Simulation summary

crystal & symmetry & system & theory & remark & mean atomic volume [Å³/atom] & measured \\
\hline
CdAg$_{2}$SiSe$_{4}$ & Pmn2$_{1}$ & - & DFT (r2SCAN) & - & 25.7 & - \\
AlGa3N2P2 & P3m1 & - & hybrid DFT (HSE06) & - & 15.6 & - \\
WAlO4 & Cmmm & +2.4% biaxial strain in the (010) plane & MACE-MPA-0 (machine-learned potential) & doubtful: it relaxed to a cell whose proportions differ from the given one's by over 8% & 11.0 & unstrained WAlO4 (C2/m): volume 9.78 Å³/atom (diffraction) \\
Ga$_{5}$InP$_{6}$ & P31m & - & GFN1-xTB (tight binding) & - & 22.9 & - \\